Computed values

Ga4Se (space group #87) / r2SCAN+rVV10 / mean atomic volume: 19.0 Å³/atom
AsSe3Y4 (space group #139) / r²SCAN / mean atomic volume: 24.1 Å³/atom
Cd3ClI2P (space group #6) / HSE06 / calculated bandgap energy: 2.16 eV
Ba2Au3 (space group Cmcm) / r²SCAN / formation energy from the elements: -0.80 eV/atom
gasparite-(La) (lanthanum orthoarsenate) / r²SCAN / calculated bandgap energy: 5.06 eV
lanthanum zinc titanate (La2ZnTiO6) (space group #14) / HSE06 / calculated bandgap energy: 4.75 eV [measured: band gap 3.9 eV (powder, diffuse reflectance)]
Hf2PdSb3 (space group P-4m2) / PBEsol / G: 40 GPa / Young's modulus: 107 GPa
HgCd2Te3 (space group Cc), (101) surface / r²SCAN / surface energy σ: 0.23 J m⁻²
Co3Ni5 (space group #10) / r²SCAN / magnetic moment per atom: 1.15 μ_B/atom
O8SnTi3 (space group #3) / PBEsol / G: 85 GPa / Young's modulus: 223 GPa
BiTe3Y (space group #160) / r2SCAN+rVV10 / formation energy from the elements: -0.95 eV/atom
ordered Cd0.5Zn0.5SnAs2(116) surface (space group #82) / r2SCAN+rVV10 / surface energy σ: 0.80 J m⁻²
CuFeNa2O4 (space group #10) / r2SCAN+U / bulk elastic modulus: 96 GPa
Zr3AlC (space group Cmcm), (011) surface / r²SCAN / workfunction: 3.58 eV
Ta2MnB2 (space group P4/mbm), (301) surface / r2SCAN+rVV10 / surface energy σ: 3.69 J m⁻²
CsTe3YZn (space group #63) / Boltzmann equation in the hybrid HSE06 / coherence fraction κ_C/κ_L at room temperature (HSE06, BTE): 10.00 % / ratio of the largest to the smallest principal lattice thermal conductivity at room temperature calculated with the HSE06 hybrid functional: 4.2 / phonon thermal conductivity κ_ph at room temperature in the direction of poorest heat conduction, calculated with HSE06: 0.32 W m⁻¹ K⁻¹ / mean fractional phonon linewidth ⟨Γ/ω⟩ at room temperature from HSE06: 3.1 % / average κ_L at room temperature (HSE06, BTE): 0.84 W m⁻¹ K⁻¹
Fe7Ti(211) surface (space group #229) / r²SCAN / surface energy σ: 2.52 J m⁻²
Cu2SSiTe3Zn (space group #8) / r2SCAN+rVV10 / calculated bandgap energy: 0.56 eV
Er3CuGeS7 (space group P63) / the Bethe-Salpeter equation (on r2SCAN's bands) / Bethe-Salpeter binding energy E_b of the first singlet exciton: 0.109 eV / energy difference ΔE between the first non-dark singlet state and the lowest singlet state: 109 meV
HgTl6(32-51) surface (space group #148) / r²SCAN (remark: perhaps lowered by a distortion) / surface energy σ: 0.33 J m⁻²
Ca3SnTe4 (space group #123) / r²SCAN / crystal density: 4.77 g/cm3 / signed distance to the hull of all other phases (positive above): 11 meV/atom / cohesive energy: 3.82 eV/atom
CaIn2Pd (space group #63) / phonons alone in r2SCAN, at 300 K / electron mean free path λ at room temperature (r2SCAN, with any SOC correction): 10.7 nm / electron-phonon resistivity ρ_e-ph at room temperature: 15.81 μΩ-cm
In4Pd3Pt (space group #229) / r²SCAN / magnetic moment per atom: 0.00 μ_B/atom
IrNb5 (space group #65) / the bands' velocities (r2SCAN, with PBEsol's spin-orbit correction) / unscreened free-carrier plasma energy (r2SCAN meta-GGA, any SOC correction included): 5.48 eV
Y4CoGe8 (space group Pmm2) / r²SCAN / bulk elastic modulus: 83 GPa
GaTa4Te4Se4 (space group F-43m), (511) surface / r2SCAN+rVV10 / surface energy σ: 0.57 J m⁻²
Ge6Pr2Zn3 (space group #63) / r²SCAN / spectral bandwidth of optical hyperbolicity: 0.00 eV / chroma √(a*² + b*²): 3 / L*: 79 / a* value: 0.00 / colour coordinate b*: -3 / minimum plasma frequency over polarization directions: 1.73 eV
AsNaSr (space group #189) / strained cells' levels (r2SCAN, without spin-orbit coupling) / hole deformation potential: 2.9 eV
Fe4Ir (space group #166) / r2SCAN+rVV10, from the optical spectrum / free-carrier plasma energy: 4.87 eV
Ca2Cu7 (space group #166) / r²SCAN / bulk elastic modulus: 91 GPa
IrO9V3 (space group #15) / r2SCAN+U / bulk elastic modulus: 47 GPa
CN4Sc5 (space group #87) / r2SCAN, from the Fermi surface / ⟨ω_p⟩: 3.33 eV